According to r2SCAN+rVV10, YAgO3 (R-3c) has a near-Fermi-level density of states (DOS, window half-width ≈ 0.2 eV) of 0.183 states/eV per atom.
At the PBEsol level, Fe3Sn2Ge (P6/mmm) (spins up-up-down) (remark: doubtful) shows a near-Fermi-level density of states (DOS, window half-width ≈ 0.2 eV) of 1.248 states/eV per atom, a maximum local spin moment of 1.939 μB, an energy difference E − E(ferromagnetic start) of 184.5 meV per Fe atom and a spin polarization near the Fermi level of 3.73 %.
According to r2SCAN, IrNi6Au (P4/mmm) (on the lattice of IrNi6Cu) has a near-Fermi-level density of states (DOS, window half-width ≈ 0.2 eV) of 1.084 states/eV per atom, a spin polarization near the Fermi level of -60.49 % and a maximum local spin moment of 0.846 μB.
At the PBEsol level, Ni6AgAl2 (Fmmm) shows a near-Fermi-level density of states (DOS, window half-width ≈ 0.2 eV) of 0.844 states/eV per atom.
At the vdW-DF3-opt1 level, trigonal barium disilicide (-0.8% uniaxial strain along [11-20]) shows a near-Fermi-level density of states (DOS, window half-width ≈ 0.2 eV) of 0.323 states/eV per atom and an average electron speed at the Fermi level of 5.632 10⁵ m/s.
According to HSE06, In5As4Sb (R-3m) has a near-Fermi-level density of states (DOS, window half-width ≈ 0.2 eV) of 0.356 states/eV per atom.
According to PBEsol, LiGe2 (R-3m) has a near-Fermi-level density of states (DOS, window half-width ≈ 0.2 eV) of 0.340 states/eV per atom, an average electron speed at the Fermi level of 7.543 10⁵ m/s, a Voigt–Reuss–Hill shear modulus of 26.28 GPa, an E_VRH of 62.78 GPa, an elastic tensor component C11 of 92.21 GPa and an elastic tensor component C12 of 30.57 GPa.
According to PBEsol, TaMoRuCo4Rh (Amm2) has a near-Fermi-level density of states (DOS, window half-width ≈ 0.2 eV) of 0.804 states/eV per atom.
According to HISS, RuAl2 (Cmcm) has a near-Fermi-level density of states (DOS, window half-width ≈ 0.2 eV) of 0.219 states/eV per atom, a Voigt–Reuss–Hill shear modulus of 102.2 GPa, an E_VRH of 260.5 GPa, an energy relative to the Fddd phase of 85.63 meV atom⁻¹, a Hill-averaged Poisson ratio of 0.274 and a longitudinal sound velocity vl (polycrystalline) of 7.186 km/s.
According to HSE06, AlB4NP4 (R3m) has a near-Fermi-level density of states (DOS, window half-width ≈ 0.2 eV) of 0.118 states/eV per atom.
At the PBEsol level, Nb5Cu2 (I4/mmm) shows a near-Fermi-level density of states (DOS, window half-width ≈ 0.2 eV) of 0.933 states/eV per atom.
At the r2SCAN level, Ag (Im-3m) shows a near-Fermi-level density of states (DOS, window half-width ≈ 0.2 eV) of 0.273 states/eV per atom, an average electron speed at the Fermi level of 14.35 10⁵ m/s, an elastic tensor component C11 of 93.69 GPa, an elastic tensor component C12 of 102.7 GPa and an elastic tensor component C44 of 55.36 GPa.
According to BEEF-vdW, FePd4Ni4 (I4/mmm) (-1.5% biaxial strain in the (110) plane) has a near-Fermi-level density of states (DOS, window half-width ≈ 0.2 eV) of 1.021 states/eV per atom, a spin polarization near the Fermi level of -71.71 % and a maximum local spin moment of 3.133 μB.
At the rev-vdW-DF2 level, HfPt2Se5Te (P3m1) (+1.5% biaxial strain in the (0001) plane) shows a near-Fermi-level density of states (DOS, window half-width ≈ 0.2 eV) of 0.159 states/eV per atom.
According to PBEsol, TiWMn (I4mm) has a near-Fermi-level density of states (DOS, window half-width ≈ 0.2 eV) of 0.440 states/eV per atom and an average electron speed at the Fermi level of 5.446 10⁵ m/s.
At the r2SCAN level, SrCuO2 (Cmcm) (-2.4% uniaxial strain along [001]) shows a near-Fermi-level density of states (DOS, window half-width ≈ 0.2 eV) of 0.171 states/eV per atom, an E(ε) − E(0) of 5.513 meV atom⁻¹ and a uniaxial tensile stress (negative in compression) of -5.003 GPa.
According to PBEsol, Zn2GaAl (C2/m) (-2.4% biaxial strain in the (001) plane) (remark: doubtful: the k-mesh, or the interpolation on it, may be too coarse) has a near-Fermi-level density of states (DOS, window half-width ≈ 0.2 eV) of 0.285 states/eV per atom and an average electron speed at the Fermi level of 13.73 10⁵ m/s.
According to r2SCAN, Au6CuAl2 (C2/m) has a near-Fermi-level density of states (DOS, window half-width ≈ 0.2 eV) of 0.265 states/eV per atom.
At the PBEsol level, CrFeNi6 (P4/mmm) shows a near-Fermi-level density of states (DOS, window half-width ≈ 0.2 eV) of 1.011 states/eV per atom, a spin polarization near the Fermi level of 15.96 % and a maximum local spin moment of 2.914 μB.
According to PBEsol, TaTi2 (Fd-3m) (on the lattice of TaV2) has a near-Fermi-level density of states (DOS, window half-width ≈ 0.2 eV) of 1.663 states/eV per atom and a maximum local spin moment of 0.000 μB.
According to r2SCAN, Sr6AlInO2 (Fm-3m) (-1.5% biaxial strain in the (001) plane) has a near-Fermi-level density of states (DOS, window half-width ≈ 0.2 eV) of 0.815 states/eV per atom, an E(ε) − E(0) of 1.759 meV atom⁻¹ and a half-trace of the in-plane stress tensor (compression negative) of -0.739 GPa.
At the r2SCAN+D3(BJ) level, 2H-niobium ditelluride shows a near-Fermi-level density of states (DOS, window half-width ≈ 0.2 eV) of 0.984 states/eV per atom.
According to AM05, TaNbC2 (P3m1) (on the lattice of TaNbN2) has a near-Fermi-level density of states (DOS, window half-width ≈ 0.2 eV) of 0.653 states/eV per atom.
At the r2SCAN level, Mg3Cu2In2 (R-3m) shows a near-Fermi-level density of states (DOS, window half-width ≈ 0.2 eV) of 0.268 states/eV per atom, a Voigt–Reuss–Hill shear modulus of 24.77 GPa, an E_VRH of 65.46 GPa, an elastic tensor component C11 of 120.3 GPa, an elastic tensor component C12 of 71.57 GPa and an elastic tensor component C13 of 28.36 GPa.
At the r2SCAN level, LaAg4In (Cmmm) shows a near-Fermi-level density of states (DOS, window half-width ≈ 0.2 eV) of 0.448 states/eV per atom.
At the PBEsol level, Fe3Se4 (C2/m) shows a near-Fermi-level density of states (DOS, window half-width ≈ 0.2 eV) of 0.894 states/eV per atom, a spin polarization near the Fermi level of -20.45 % and a maximum local spin moment of 1.168 μB. As measured, Fe3Se4 (C2/m) has an ordered moment of 2.89 μB (monoclinic Cr3S4 type, powder, for Fe, 4.2 K, neutron diffraction).
At the r2SCAN+D3(BJ) level, V3SeS (Cmcm) (remark: doubtful) shows a near-Fermi-level density of states (DOS, window half-width ≈ 0.2 eV) of 0.635 states/eV per atom.
At the PBEsol level, WMo3 (P2/m) (+1.5% uniaxial strain along [001], other dimensions held) shows a near-Fermi-level density of states (DOS, window half-width ≈ 0.2 eV) of 0.597 states/eV per atom, an average electron speed at the Fermi level of 6.967 10⁵ m/s, an E(ε) − E(0) of 4.785 meV atom⁻¹ and a uniaxial tensile stress (negative in compression) of 6.837 GPa.
According to TPSS, BaZnGa2Al (I-4m2) has a near-Fermi-level density of states (DOS, window half-width ≈ 0.2 eV) of 0.335 states/eV per atom.
At the GFN1-xTB (tight binding) level, NbPt2SSe5 (P3m1) (at 1 GPa) shows a near-Fermi-level density of states (DOS, window half-width ≈ 0.2 eV) of 0.963 states/eV per atom.
According to PBEsol, Hf6GaN (R-3) has a near-Fermi-level density of states (DOS, window half-width ≈ 0.2 eV) of 0.796 states/eV per atom.
According to OFR2, CdPbAsSb (I212121) has a near-Fermi-level density of states (DOS, window half-width ≈ 0.2 eV) of 0.106 states/eV per atom.